Calculated properties

compound, space group, case, theory, remark, result, observed
CdLi2SnTe4, No. 82, -, DFT-HSE06, -, highest Γ-point phonon frequency of the simulation cell 313.1 cm-1, -
Pt8Sn, No. 139, -, DFT-PBEsol, -, calculated bandgap 0.00 eV, -
LaNi2P2, No. 139, +1% biaxial strain in the (001) plane, PBEsol+DMFT, -, maximum long-time d-shell magnetic moment in the paramagnetic phase 0.033 μ_B; instantaneous d-shell moment (maximum over sites) 0.983 μ_B; quasiparticle mass enhancement factor m*/m_b 1.184, -
Cl4PbTl2, No. 12, -, DD-RSH-CAM, -, calculated bandgap 4.61 eV, -
BaBeSi, No. 62, -, MS-PBEl, doubtful: it includes the strain energy of another functional's geometry, formation energy from the elements -0.21 eV per atom, -
Ge2NbTi2Zr, No. 99, -, DFT-HSE06, -, calculated bandgap 0.00 eV, -
NiPtAg2O4, P2/m, -1.5% uniaxial strain along [010], DFT-PBEsol, doubtful: the gap is so narrow that the bands may be crossed or inverted, calculated minimum direct energy gap 0.429 eV, -
AuSr2, No. 139, -, DFT (LDA), -, mean magnitude of the group velocity on the Fermi surface 4.736 10⁵ m/s, -
Mn3Rh, No. 221, +0.75% biaxial strain in the (001) plane, LDA (VWN), -, magnetic moment per atom 0.00 μB/atom, -
AgF2H, No. 194, -, PET-MAD-S 1.6 (machine-learned potential), -, cell volume per atom 13.8 Å³/atom, -
Ge3MnNi4, No. 229, -, DFT-r2SCAN, not the ground state, density of states N(E) averaged over approximately E_F ± 0.2 eV 0.394 states/eV per atom; electron spin polarization in an energy window around E_F 0.98 %; maximum atom-resolved spin moment 3.871 μ_B, -
Hg4Se5TeZn2, No. 156, "+3% biaxial strain in the (10-10) plane, other dimensions held", DFT-r2SCAN, without LO-TO splitting, maximum zone-center phonon frequency (no LO-TO splitting) 198 cm-1, -
ordered Hg0.5Zn0.5S, No. 26, -, DFT-PBEsol, -, calculated minimum direct energy gap 0.551 eV, -
GaIn2N4Y, No. 6, -, DFT-r2SCAN, -, electron effective mass m* 0.14 m_0, -
Au5Co, No. 65, -, DFT (LDA), not the ground state; doubtful: it includes the strain energy of another functional's geometry, formation energy from the elements 0.20 eV per atom, -
FePdP, P4/nmm, -, LAK, -, density of states N(E) averaged over approximately E_F ± 0.2 eV 0.586 states/eV per atom; electron spin polarization in an energy window around E_F -48.39 %; maximum atom-resolved spin moment 1.493 μ_B, -
HfTi3Si2C6, P3m1, -, PET-MAD-S 1.6+D3(BJ) (machine-learned potential), -, lowest Γ-point phonon frequency excluding acoustic modes (imaginary reported as negative) 49.88 cm-1; average κ_L at 300 K 45.33 W m⁻¹ K⁻¹; κ_L perpendicular to c at 300 K 63.71 W m⁻¹ K⁻¹; c-axis lattice thermal conductivity at 300 K 8.563 W m⁻¹ K⁻¹; average lattice thermal conductivity of the isotopically pure crystal at 300 K 49.13 W m⁻¹ K⁻¹, -
Au2BaGaGe, No. 119, -, rev-vdW-DF2, -, formation energy from the elements -0.55 eV per atom, -
CaInGeH, P3m1, -, PET-MAD-S 1.6 (machine-learned potential), -, formation energy from the elements -0.39 eV per atom, -
L12 Ni3Fe, Pm-3m, -, DFT-PBEsol, without LO-TO splitting, maximum zone-center phonon frequency (no LO-TO splitting) 288 cm-1, -
W2TiB2, P4/mbm, -, DFT-r2SCAN, -, cell volume per atom 11.3 Å³/atom, -
AgMgY2, No. 225, -, OFR2, -, formation energy from the elements -0.16 eV per atom, -
ordered HfSn0.5Si0.5O4, No. 35, -, LDA+U, -, electron effective mass m* 0.77 m_0, -
AgRh, No. 221, -, optB88-vdW, -, density of states N(E) averaged over approximately E_F ± 0.2 eV 1.157 states/eV per atom; mean magnitude of the group velocity on the Fermi surface 3.426 10⁵ m/s; electron spin polarization in an energy window around E_F -65.35 %; maximum atom-resolved spin moment 1.011 μ_B, -
wurtzite CdTe, No. 186, at 2 GPa, HSEsol, -, cell volume per atom 32.6 Å³/atom, CdTe (F-43m) at ambient pressure: volume = 34.01 Å³/atom (diffraction)
ordered CuSn0.5Si0.5As2, No. 121, -, DFT-HSE06, -, cell volume per atom 22.1 Å³/atom, -
CaCu2Sn, No. 166, on the lattice of CaPd2Sn, DFT-PBEsol, -, (ρλ)_c 54.02 10⁻¹⁶ Ω m², -
ordered Ag2SnSTe0.5Se1.5, No. 1, -, DFT-r2SCAN, doubtful: the gap is so narrow that the bands may be inverted, hole effective mass (harmonic mean over directions) 1.098 m_0, -
ordered Rb0.5Li0.5Cl, No. 129, +2.4% uniaxial strain along [001], DFT-r2SCAN, -, lowest Γ-point phonon frequency excluding acoustic modes (imaginary reported as negative) 40.23 cm-1; average ε_∞ 2.416; long-wavelength index of refraction (isotropic average) 1.554; extraordinary minus ordinary refractive index -0.019, -
C2GaTa4Zn, No. 187, -, PET-OMat-S (machine-learned potential), -, Hill-averaged shear modulus G_H 96.22 GPa; E_Hill 243.1 GPa; C11 306.9 GPa; C12 110.7 GPa; C13 116.5 GPa; C33 246.8 GPa, -
C4Cr2SiV, No. 156, -, DFT-PBEsol, -, density of states N(E) averaged over approximately E_F ± 0.2 eV 0.371 states/eV per atom; Hill-averaged shear modulus G_H 67.50 GPa; E_Hill 184.0 GPa; C11 362.6 GPa; C12 236.5 GPa; C13 150.8 GPa, -
GaNbO4, No. 30, -, DFT-r2SCAN, without LO-TO splitting, maximum zone-center phonon frequency (no LO-TO splitting) 854 cm-1, -